Compound; Space group; Functional; Energy of formation [eV/atom]; observed
Hf3TiO8; I-42m; r2SCAN; -3.6; -
LaSnSe; P4/nmm, tetragonal; rev-vdW-DF2; -1.4; -
Bi4MoTeO12; P21, monoclinic; r2SCAN; -1.5; -
Ca3Al2Cr3O12; Ia-3d; r2SCANh; -2.8; -
La3Ga3Al2SnO14; P321, trigonal; r2SCAN; -2.9; -
Fe6Co; R-3m, rhombohedral; r2SCAN; -0.1; -
CuB4As3S2; I-4m2; r2SCAN; -0.2; -
Ba3Ti3H2O7; P4/mmm, tetragonal; r2SCAN; -2.8; -
LaAcO2Te; P3m1, trigonal; r2SCAN+rVV10; -3.2; -
CO2 (carbon dioxide); Pa-3, cubic; HSE06+D3; -1.3; -
NiCuBe6; Fm-3m, cubic; r2SCAN; -0.1; -
Ra16Lu8Ta7NbO48; Fm-3m, cubic; PBE0; -3.2; -
SrPt2As2; P21/c, monoclinic; HSE06; -0.9; -
YPt2B2C (yttrium platinum borocarbide); I4/mmm, tetragonal; r2SCAN; -0.7; -
Y2NiZn; Fm-3m; r2SCAN; -0.3; -
V2O5; Ama2; HSE06; -2.4; V2O5 (Pmmn): formation enthalpy -1551 kJ/mol (powder, 298 K, standard enthalpy quoted from the CRC Handbook)
Nb2Cu; P4/nmm, tetragonal; r2SCAN; 0.0; -
CuPtGe2O7; Cmmm, orthorhombic; r2SCAN+U; -1.3; -
As2Se; C2/m; rev-vdW-DF2; 0.0; -
beta-strontium bromide; -; r2SCAN; -2.4; SrBr2 (P4/n): formation enthalpy -171 kcal/mol (298 K)
Mg3In3Ge2; P63/mcm, hexagonal; r2SCAN; 0.0; -
V3Fe5CuGe; R3m, rhombohedral; r2SCAN; 0.0; -
Ta2Mo3; I4/mmm, tetragonal; r2SCAN; -0.2; -
VO(BO3); R3m; r2SCAN+U; -2.4; -
Hf3Ti2B8Sb; P-6m2, hexagonal; r2SCAN; -0.9; -
Mn3ScO6; P-1, triclinic; r2SCAN; -2.5; -
TcC; I41md; r2SCAN; 0.1; -
C11b Zr2Pd; -; r2SCAN; -0.5; -
SbSiSe3; R-3, rhombohedral; r2SCAN+rVV10; -0.4; -
Sc3NiC4; Immm, orthorhombic; LDA; -0.6; -
Na3Li3Fe2F12; Ia-3d; r2SCAN; -2.9; -
HfTaWB2; Amm2, orthorhombic; r2SCAN; -0.6; -